Calculations on orthorhombic BNbNi [Cmcm] (compare: mixture) with LDA against the same mixture yield an energy in LDA above the mixture of its competing phases of 7 meV per atom.

Calculations on hexagonal O$_{7}$V$_{3}$ [P6$_{3}$/m] with r2SCAN yield a shear modulus of 16 GPa and a Young's modulus of 42 GPa.

With r2SCAN, we obtain for tetragonal BaClCs$_{3}$F$_{4}$ [I4/mcm] an energy of formation of -2.98 eV/atom.

With r2SCAN, we obtain for RbAgO2 [Cmcm] a shear modulus of 14 GPa and a Young's modulus of 36 GPa.

With r2SCAN, we obtain for β-Li3PO4 [Pmn21] a bulk modulus of 77 GPa.

Calculations on double perovskite MnMoO$_{6}$Sr$_{2}$ [P2$_{1}$/c] with r²SCAN+U+rVV10 yield a volume of 12.7 Å³/atom. In the lab, it shows a volume of 12.81 Å³/atom (diffraction).

With r2SCAN, we obtain for monoclinic LiNd$_{2}$O$_{6}$Ru [P2$_{1}$/c] a volume of 12.0 Å³/atom.

Calculations on NaLi4I5 [P3m1] with r²SCAN+rVV10 yield a volume of 29.2 Å³/atom.

With r2SCAN, we obtain for monoclinic HgNa$_{4}$O$_{3}$ [C2/m] an energy of formation of -1.11 eV/atom.

With PBE, we obtain for PbFCl-type ClFSr a net moment of 0.00 μB/atom.

Calculations on trigonal ClIrTh [P$\bar{3}$m1] with r²SCAN+rVV10 yield a volume of 26.0 Å³/atom.

With r2SCAN, we obtain for rhombohedral Ca$_{4}$CoO$_{5}$ [R$\bar{3}$m] a density of 3.89 g/cm³, an energy above competing phases of 61 meV/atom and a cohesive energy of 5.48 eV/atom.

Calculations on rhombohedral Cl$_{6}$LuY [R3] with HSE06 yield a theoretical least direct gap of 6.38 eV.

With r2SCAN, we obtain for M'-LuTaO4 [P2/c] a theoretical least direct gap of 4.94 eV.

Calculations on Lu2ReOs3 [P63/mmc] (no spin) with r2SCAN yield a shear modulus of 51 GPa and a Young's modulus of 143 GPa.

With HSE06, we obtain for monoclinic Au$_{3}$BiBr$_{2}$O$_{2}$ [C2/m] a theoretical least direct gap of 2.34 eV.

Calculations on cubic Co$_{2}$U [Fd$\bar{3}$m] with r2SCAN yield a density of 14.50 g/cm³, an energy above competing phases of 10 meV/atom, a cohesive energy of 5.06 eV/atom and a states at Fermi level of 0.85 per eV per atom. As measured, it has a density of 13.83 g/cm³ (C15).

With r²SCAN+rVV10, we obtain for rhombohedral H$_{3}$O$_{3}$Pb [R3] an energy of formation of -1.06 eV/atom.

Calculations on rhombohedral MnScSe$_{3}$Tl [R3m] with r2SCAN yield a density of 5.79 g/cm³, an energy above competing phases of 16 meV/atom and a cohesive energy of 4.09 eV/atom.

Calculations on trigonal LaLiTe$_{2}$ [P3m1] with PBE yield a density of 4.76 g/cm³, an energy above competing phases of 35 meV/atom and a cohesive energy of 4.03 eV/atom.

Calculations on tetragonal KNi$_{2}$Se$_{2}$ [I4/mmm] with PBEsol yield a theoretical band gap of 0.00 eV. Measurements on it find a band gap of 0 eV (a metal, no gap).

With r2SCAN, we obtain for hexagonal Be$_{5}$CuLi [P$\bar{6}$m2] a volume of 9.0 Å³/atom.

Calculations on FeTe3I2 [Cmcm] with r2SCAN yield an energy of formation of 0.01 eV/atom.

Calculations on rhombohedral Ca$_{2}$FeNbO$_{6}$ [R3] (element: Li) with derived from the filling of voids (a learned potential's choice of filling) yield a capacity on filling it with Li of 81 mAh/g.